DFT results

With rSCAN, we obtain for BaAu₂O₄ (I4₁/a) (remark: doubtful) a directional harmonic mean hole mass ⟨1/m_h*⟩⁻¹ of 1.970 m_e.
Calculations on CdZn₃SSe₃ (R3m) with GLLB-SC yield a directional harmonic mean hole mass ⟨1/m_h*⟩⁻¹ of 0.307 m_e.
Calculations on GaAlN₂ (Pmn2₁) ((001) in-plane biaxial strain of +1.6%) with HSE06@PBE yield a calculated energy band gap of 3.85 eV.
With HSE06, we obtain for Sn₄AsF₄Cl (Cm) (P = 3 GPa) (remark: doubtful: the step to a band edge, which was taken from another method's bands, may not hold here) a calculated energy band gap of 0.54 eV.
Calculations on LaZr₃Si₄ (Pm) ((001) in-plane biaxial strain of -2.25%) with PBEsol yield a density of states within about 0.2 eV of the Fermi energy of 0.440 states/eV per atom.
With PBE, we obtain for MnFe2Co2Ni7 (Amm2) (remark: doubtful: it includes the strain energy of another functional's geometry) an E_form of -0.08 eV per atom.
With PBE, we obtain for Co₂PdNi₄ (R3̄m) ((0001) in-plane biaxial strain of -1.2%) a cell volume per atom of 11.5 Å^3/atom.
With PBEsol+D3, we obtain for Lu3CuS3Te2 (P-62m) (+3% biaxial strain in the (10-10) plane) an electron effective mass of 0.60 m_e.
When Co2Si (Pnma) is measured, the volume is 10.89 Å³/atom (diffraction). Calculations on Co₂Si (I4/mmm) with PBEsol yield a cell volume per atom of 10.4 Å^3/atom.
Calculations on Li₂HgI₄ (I4̄) with r2SCAN yield a theoretical density of 4.636 g cm⁻³, an average nearest-neighbor distance ⟨d_NN⟩ of 2.777 Å, an a of 6.345 Å and a mean bond length between the Li site and its 4 nearest neighbours of 2.768 Å.
Calculations on In3AlGaN2P3 (Cm) with SevenNet-l3i5 (machine-learned potential) yield a bulk modulus of 84 GPa.
With optB88-vdW, we obtain for MgCdSnGeO6 (R3) (+3% biaxial strain in the (0001) plane, other dimensions held) a directional harmonic mean hole mass ⟨1/m_h*⟩⁻¹ of 2.208 m_e.
Calculations on InAuPdBi (F-43m) with LDA yield a density of states within about 0.2 eV of the Fermi energy of 0.799 states/eV per atom and an average band velocity magnitude at E_F of 5.228 10⁵ m/s.
Calculations on an atomically thin sheet of W₂SSe₃ (uniaxial strain of +0.8% in the sheet plane, transverse to the shortest primitive vector) with HSE06@PBE yield a calculated energy band gap of 2.01 eV.
Calculations on Sc₂YN₃ (P3̄m1) with SevenNet-l3i5 (machine-learned potential) yield a lowest ω_opt(Γ) (< 0 if imaginary) of 142.7 cm-1.
Calculations on Zn₃In₂Si₃N₈ (Pm) with PBEsol yield a minimum first-shell distance around N of 1.698 Å and a largest N–ligand distance in the first coordination shell of 2.087 Å.